MgLaSn (space group P4/nmm), (100) surface, 18.4 Å film by DFT (LDA) (remark: doubtful: it includes the strain energy of another functional's geometry) => surface energy σ 1.1 J m⁻²
MgZn4Se4Te (space group Cm) by mBEEF (remark: doubtful) => directionally averaged hole effective mass (harmonic mean) 0.376 m_e
rhombohedral Co4Cu3 (space group R-3m), (11-20) face, 3.7 Å thin film by DFT-r2SCAN => average DOS within approximately ±0.2 eV of the Fermi level 0.607 states/eV per atom, degree of spin polarisation around EF -42.77 %, largest local spin magnetic moment μ_spin 2.088 Bohr magnetons
rhombohedral MgPb3S2Se2 (space group R-3m) by DFT-r2SCAN => directionally averaged hole effective mass (harmonic mean) 0.214 m_e
cubic Nb2MoRu (space group Fm-3m), V(Ru)^0 defect, 32-atom host supercell by r²SCAN+D3(BJ)+SOC => average DOS within approximately ±0.4 eV of the Fermi level 0.425 states/eV per atom
monoclinic Ag2CdSiSeTe3 (space group Cm), (010) face, 17.5 Å thin film by DFT-HSE06 => calculated band-gap energy 1.4 eV
orthorhombic Cs2MnSnTe4 (space group Fddd), (001) face, 6.3 Å thin film by DFT-PBEsol => calculated band-gap energy 0.9 eV
triclinic Al3Ga5N4P4 (space group P1) by DFT-r2SCAN => V/N 15 A^3/atom
Fe5CoNi4, thin film exposing the (110) face, approximately 8 Å in thickness, {310}-oriented in the parent tetragonal frame, manganese in place of the outermost iron by DFT-r2SCAN => net magnetic moment μ 2.1 μB per atom
monoclinic BaCuSn (space group C2/m) by SevenNet-0 (machine-learned potential) (remark: doubtful: it relaxed to a cell whose proportions differ from the given one's by over 8%; without LO-TO splitting) => highest optical phonon frequency at Γ 175 1/cm
orthorhombic Ba2SrO3 (space group Fddd), N(O) defect (site 1 of 2), site fraction 1/12 by PBEsol+SOC (remark: doubtful: differences from other cells or methods may come from unequal k-meshes, smearings or other settings) => largest local spin magnetic moment μ_spin 0.531 Bohr magnetons
TlCdF2Br (space group P4mm) by rev-vdW-DF2 => conduction-band effective mass 0.73 m_e
Co7Pd (space group P-6m2), neutral Co vacancy (site 3 of 3), 24-atom cell by DFT-HSE06 (remark: doubtful: the run may have ended in a false, metastable or unconverged electronic or spin state) => average DOS within approximately ±0.4 eV of the Fermi level 0.267 states/eV per atom, degree of spin polarisation around EF -29.43 %, net spin magnetic moment per cell 40.71 Bohr magnetons, largest local spin magnetic moment μ_spin 2.198 Bohr magnetons
TiMo2S5Se, As(S) defect (site 1 of 5) in a sheet, site fraction 1/15 by DFT-HSE06 => calculated maximum gap around the Fermi energy 0.918 eV, calculated energy of the lowest unoccupied state relative to the highest occupied state 0.000 eV
triclinic In3GaSe4Te4 (space group P1) by DFT-HSE06 => directionally averaged hole effective mass (harmonic mean) 0.409 m_e
tetragonal YPd4Sb2 (space group P42/mnm), (001) face, 4.3 Å thin film by DFT-PBEsol => work function φ 4.6 eV
orthorhombic Co5Pt6Cu (space group Cmmm) by EAM (force field) => V/N 13 A^3/atom
hexagonal Zr4GaSnC2 (space group P-6m2) by HSE12s => calculated band-gap energy 0.0 eV
Co4Cu (space group I4/m) by DFT-r2SCAN => E_f 0.1 eV/atom
monoclinic PbGe2Br6 (space group C2/m), freestanding sheet, layer count 3 by HISS => calculated min. direct gap 3.506 eV
rhombohedral Ti2Pt3Zn2 (space group R-3m), Al(Zn) defect, site fraction 1/8 by DFT-PBEsol => average DOS within approximately ±0.4 eV of the Fermi level 0.584 states/eV per atom
Zn2Ge3O8, thin film exposing the (100) face, thickness t ≈ 10 Å (ordered-cell indices), Cd substitution at the outermost Zn sites by HSE12s => E_vac − E_VBM 6.0 eV
PtPd4Cu4 (space group I4/mmm) by PET-OMat-S (machine-learned potential) => V/N 14 A^3/atom
rhombohedral VZn3Ga3 (space group R-3m), Li(Zn) defect, site fraction 1/12 by DFT-HSE06 => average DOS within approximately ±0.4 eV of the Fermi level 0.224 states/eV per atom
tetragonal TaCoCuAl (space group P4mm), (110) face, 8.0 Å thin film by DFT-PBEsol => work function φ 4.5 eV
cubic BaZrO3 by DSH => calculated maximum gap around the Fermi energy 5.716 eV, calculated energy of the lowest unoccupied state relative to the highest occupied state 5.716 eV [measured: band gap 5.02 eV (powder, diffuse reflectance)]
Ga3Al5P7As (space group R3m), neutral Ga interstitial, 48-atom cell, from the pure elements by MACE-MPA-0 (machine-learned potential) => defect formation energy 2.3 eV
cubic BeCd3Se4 (space group P-43m), Ga(Cd) defect, site fraction 1/12 by DFT-PBEsol => ΔE_sub 1.0 eV
tetragonal Ir5Rh4Co (space group P4/mmm), Ag(Ir) defect (site 2 of 3), 20% Ag substitution by DFT-PBEsol => average DOS within approximately ±0.4 eV of the Fermi level 1.161 states/eV per atom, degree of spin polarisation around EF -4.76 %, net spin magnetic moment per cell 1.522 Bohr magnetons, largest local spin magnetic moment μ_spin 1.421 Bohr magnetons
orthorhombic CuSbTe (space group Pnma) by DFT-r2SCAN => lowest zone-center optical phonon frequency (negative if imaginary) 31.61 1/cm
monoclinic BaBOF3 (space group P21/c), S(F) defect (site 1 of 3), site fraction 1/24 by DFT-r2SCAN (remark: doubtful: the cell isn't fully relaxed) => net spin magnetic moment per cell 1 Bohr magnetons, largest local spin magnetic moment μ_spin 0.451 Bohr magnetons
rhombohedral CdHg3Te4 (space group R3m), Li(Hg) defect (site 2 of 3), site fraction 1/12 by BEEF-vdW (remark: doubtful: it includes the strain energy of another functional's geometry) => ΔE_sub -1.1 eV